Computed values

Within rigid-ion Morse (force field), hexagonal delafossite CuScO₂ ((0001)-plane biaxial strain: +0.8%) is found to have a volume of 13 Å³ per atom. Experimentally, unstrained CuScO2 (P63/mmc) has a volume of 12.78 Å³/atom (11 K, diffraction). Within SCAN, Ni₂LaP₂ (space group I4/mmm) (uniaxially strained by +2% along [110]) (remark: doubtful: it relaxed to a cell whose proportions differ from the given one's by over 8%) is found to have a volume of 16 Å³ per atom. Experimentally, unstrained Ni2LaP2 (I4/mmm) has a volume of 15.47 Å³/atom (diffraction). Within r2SCAN meta-GGA, ordered In₀.₂Ga₀.₈P (space group I4̄m2) is found to have a volume of 21 Å³ per atom. Al₂GaN₃ (space group Immm) was studied in CHGNet 0.3.0+D3(BJ) (machine-learned potential), where its volume equals 9 Å³ per atom. ordered ScTa₀.₅Nb₀.₅Ag₂ (space group Pmm2) was studied in PET-OMat-S (machine-learned potential), where its volume equals 19 Å³ per atom. Within r2SCAN+rVV10, Ge6SSe3Te2 (space group C2/m) is found to have a volume of 23 Å³ per atom. Pb2Ge3Si7 (space group Cm) was studied in r2SCAN meta-GGA, where its volume equals 23 Å³ per atom. Within DFT (PBEsol), AuPd (space group R3̄m) ((0001)-plane biaxial strain: -0.5%) is found to have a volume of 16 Å³ per atom. ordered Sn₀.₅Ge₂.₅N₄ (space group Pm) was studied in PET-MAD-S 1.6 (machine-learned potential), where its volume equals 13 Å³ per atom. Ga₃In₄P₆As (space group R3m) was studied in PET-OMat-S (machine-learned potential), where its volume equals 24 Å³ per atom. CdMg3S4 (space group P3m1) was studied in PET-OMat-S (machine-learned potential), where its volume equals 24 Å³ per atom. Within PET-OMAD-S (machine-learned potential), TlInSeTe (space group Ima2) (-1% biaxial strain in the (010) plane) is found to have a volume of 29 Å³ per atom. Within DFT (PBE), Sn₃TiO₈ (space group Immm) (uniaxially strained by -4.5% along [100]) is found to have a volume of 12 Å³ per atom. Sr2HfSnO6 (space group Fm-3m) was studied in DFT (PBE), where its volume equals 14 Å³ per atom. Co₆TaGe₆ (space group P6/mmm) (uniaxially strained by +1% along [11̄00]) was studied in MACE-MPA-0 (machine-learned potential), where its volume equals 13 Å³ per atom. Sn3S2Se4 (space group C2/m) (+1.5% biaxial strain in the (100) plane) was studied in PET-OMAD-S+D3(BJ) (machine-learned potential), where its volume equals 23 Å³ per atom.